First-principles data

| Crystal | Symmetry | System | Functional | Remark | Result | measured |
|---|---|---|---|---|---|---|
| YCu | Pm-3m, #221 | - | DFT (r2SCAN) | - | electron-phonon coupling constant λ 0.412; electrons' mean free path at 300 K 6.340 nm | - |
| body-centered cubic Rb | - | - | DFT (r2SCAN) | - | electron-phonon coupling constant λ 0.097; electrons' mean free path at 300 K 53.75 nm | - |
| Heusler TiRu2Al | - | - | DFT (r2SCAN) | - | electron-phonon coupling constant λ 0.523; electrons' mean free path at 300 K 4.006 nm | - |
| Cu3Au-type PtCu3 | - | pressure: 12 GPa | DFT (PBEsol) | doubtful | electron-phonon coupling constant λ 0.132; electrons' mean free path at 300 K 31.03 nm | - |
| fluorite-type LuH2 | - | pressure: 8 GPa | DFT (r2SCAN) | - | electron-phonon coupling constant λ 0.307; electrons' mean free path at 300 K 11.25 nm | - |
| L12 ScGa3 | Pm-3m, #221 | -2.25% biaxial strain in (111), no Poisson relaxation | DFT (PBEsol) | doubtful | electron-phonon coupling constant λ 0.436 | unstrained ScGa3 (Pm-3m): electron–phonon coupling constant 0.45 (by McMillan's formula, inverted McMillan formula from Tc and the Debye temperature) |
| L12 YPt3 | Pm-3m, #221 | - | DFT (PBEsol) | - | electron-phonon coupling constant λ 0.275; electrons' mean free path at 300 K 11.28 nm | - |
| ScSe | Fm-3m, #225 | constrained to the ScS lattice | DFT (PBEsol) | - | electron-phonon coupling constant λ 0.601; electrons' mean free path at 300 K 4.459 nm | - |
| AuIn2 | Fm-3m | - | DFT (r2SCAN) | - | electron-phonon coupling constant λ 0.410; electrons' mean free path at 300 K 15.04 nm | - |
| NaTl-type LiCd | Fd-3m, #227 | - | DFT (PBEsol) | doubtful | electron-phonon coupling constant λ 0.382 | - |
| fcc Ca | Fm-3m, #225 | - | DFT (r2SCAN) | - | electron-phonon coupling constant λ 0.124; electrons' mean free path at 300 K 24.64 nm | - |
| LaB6 | Pm-3m, #221 | - | DFT (r2SCAN) | - | electron-phonon coupling constant λ 0.224; electrons' mean free path at 300 K 23.94 nm | electron–phonon coupling constant 0.33 (by McMillan's formula, from superconducting transition temperature) |
| TaW2Mo | F-43m, #216 | - | DFT (PBEsol) | doubtful | electron-phonon coupling constant λ 0.209 | - |
| SrPt2 | Fd-3m, #227 | - | DFT (PBEsol) | - | electron-phonon coupling constant λ 0.528; electrons' mean free path at 300 K 5.490 nm | - |
| W2CoB2 | Immm, #71 | - | DFT (PBEsol) | - | electron-phonon coupling constant λ 0.316; electrons' mean free path at 300 K 6.541 nm | - |
| Cr3Si-type Nb3Os | - | - | DFT (PBEsol) | - | electron-phonon coupling constant λ 0.549; electrons' mean free path at 300 K 4.741 nm | - |